Computed values

| Crystal | Space group | experiment | Theory | Remark | Result |
|---|---|---|---|---|---|
| TaW7(113) slab | P4/mmm | - | r²SCAN | - | surface energy 3.82 J/m2 |
| SrGeO3 | Pm-3m | bulk modulus 194 GPa (powder X-ray diffraction in a diamond anvil cell) | r²SCAN | - | bulk modulus 193 GPa |
| Gd4O4Se3 | Amm2 | - | Boltzmann equation in the hybrid HSE06 | without scattering by spins | ratio of the lattice thermal conductivity in HSE06 at 300 K in the best direction to that in the worst 2.92; lattice thermal conductivity in HSE06 at 300 K in the worst direction 2.09 W/(m K); mean lattice thermal conductivity at 300 K by the Boltzmann equation in HSE06 4.46 W/(m K) |
| InMoO3 | P-1 | - | r²SCAN | - | net magnetic moment 0.00 μB/atom |
| MgZnS2 | Pna21 | - | DD-RSH-CAM with spin-orbit coupling | - | calculated band gap 4.88 eV |
| Cd2Ge3O8 | P4_332 | - | r²SCAN | - | net magnetic moment 0.00 μB/atom |
| HoPt(111) slab | Cmcm | - | r²SCAN | - | surface energy 1.17 J/m2 |
| rhombohedral neodymium aluminum oxide | - | - | r²SCAN | - | lattice thermal conductivity in its best direction at 300 K by the Boltzmann equation in r2SCAN 10.13 W/(m K) |
| Zr2PtSi2 | C2/m | - | r2SCAN, from the optical spectrum | - | plasma energy of the free electrons 2.88 eV |
| KLa2NbO6(112) slab | P2_1/c | - | r²SCAN | - | surface energy 0.79 J/m2 |
| NbBO4 | I41/amd | - | Boltzmann equation in r2SCAN | - | share of the lattice thermal conductivity that is tunnelling between modes at 300 K by the Boltzmann equation in r2SCAN 1.22 %; ratio of the best direction's lattice thermal conductivity to the worst's at 300 K by the Boltzmann equation in r2SCAN 1.34; lattice thermal conductivity in r2SCAN at 300 K in the worst direction 34.53 W/(m K); mean width of the phonons, as a share of their frequency, at 300 K by the Boltzmann equation in r2SCAN 0.65 %; mean lattice thermal conductivity at 300 K by the Boltzmann equation in r2SCAN 38.40 W/(m K) |
| Sc4AsTe3 | Cmmm | - | r²SCAN | - | density 5.44 g/cm³; energy above competing phases 49 meV/atom; cohesive energy 4.62 eV/atom; states at Fermi level 0.54 per eV per atom |